First-principles data

W3MoAl2C2 [P3m1]
functional: GGA-PBEsol
remark: without LO-TO splitting
top optical phonon: 701 cm⁻¹

In2Al3P5 [I-4m2], at 3 GPa
functional: HISS
remark: without LO-TO splitting
top optical phonon: 485 cm⁻¹

AlGa3P4 [P3m1], +1.8% shear strain between [0001] and [1-100]
functional: HSE06 hybrid DFT
remark: without LO-TO splitting
top optical phonon: 454 cm⁻¹

GaAl2P3 [C222_1]
functional: r2SCAN meta-GGA
remark: without LO-TO splitting
top optical phonon: 456 cm⁻¹

VWO5 [Amm2], on the lattice of RuWO5
functional: GGA-PBEsol
remark: without LO-TO splitting
top optical phonon: 719 cm⁻¹

La2PTe [R-3m], on the lattice of La2AsTe
functional: SevenNet-l3i5 (machine-learned potential)
remark: without LO-TO splitting
top optical phonon: 224 cm⁻¹

monoclinic Ga2O3, +3% biaxial strain in the (010) plane, other dimensions held
functional: GGA-PBEsol
remark: without LO-TO splitting
top optical phonon: 673 cm⁻¹
expt.: unstrained Ga2O3 (beta (monoclinic), C2/m): highest zone-centre phonon = 766.2 cm⁻¹ (single crystal, Raman spectroscopy)

KAg2VO4 [I-42m], at 2.5 GPa
functional: r2SCAN meta-GGA
remark: without LO-TO splitting
top optical phonon: 792 cm⁻¹

Ag2CuSnS4 [I-4]
functional: HSE06 hybrid DFT
remark: without LO-TO splitting
top optical phonon: 340 cm⁻¹

Sn3Si7 [I-4m2]
functional: r2SCAN meta-GGA
remark: without LO-TO splitting
top optical phonon: 466 cm⁻¹

RbGeSbBr6 [P312], -1% uniaxial strain along [0001]
functional: GGA-PBEsol
remark: without LO-TO splitting
top optical phonon: 190 cm⁻¹

ZrMoS3Te [P3m1]
functional: HSE06+D3(BJ)
remark: without LO-TO splitting
top optical phonon: 474 cm⁻¹

Ag3SF [R3]
functional: SevenNet-0 (machine-learned potential)
remark: without LO-TO splitting
top optical phonon: 260 cm⁻¹

Z-phase TaCrN [P4/nmm]
functional: HSE06 hybrid DFT
remark: without LO-TO splitting
top optical phonon: 612 cm⁻¹

Al8Ge [I4/mmm]
functional: GGA-PBEsol
remark: without LO-TO splitting
top optical phonon: 285 cm⁻¹

KTlBa2Br6 [R3], on the lattice of KTlPb2Br6
functional: HSE06 hybrid DFT
remark: without LO-TO splitting
top optical phonon: 147 cm⁻¹

BiAsSe [C2/m], at 0.5 GPa
functional: BEEF-vdW
remark: without LO-TO splitting
top optical phonon: 213 cm⁻¹

La4In2O [I4/mmm]
functional: SevenNet-0 (machine-learned potential)
remark: without LO-TO splitting
top optical phonon: 184 cm⁻¹

chalcopyrite-type ZnSnSb2, -2% uniaxial strain along [110]
functional: PET-MAD-S 1.6+D3(BJ) (machine-learned potential)
remark: without LO-TO splitting
top optical phonon: 216 cm⁻¹

TaAu [Cmcm], on the lattice of TaPt
functional: r2SCAN meta-GGA
remark: without LO-TO splitting
top optical phonon: 200 cm⁻¹

YScIrNi [F-43m]
functional: SevenNet-l3i5 (machine-learned potential)
remark: without LO-TO splitting
top optical phonon: 212 cm⁻¹

GaAl2As2Sb [I-4m2]
functional: GGA-PBEsol
remark: without LO-TO splitting
top optical phonon: 365 cm⁻¹

RuPSe [P2_1/c], +0.75% biaxial strain in the (001) plane
functional: r2SCAN meta-GGA
remark: without LO-TO splitting
top optical phonon: 373 cm⁻¹

YSc2InN4 [I4/mmm]
functional: r2SCAN meta-GGA
remark: without LO-TO splitting
top optical phonon: 541 cm⁻¹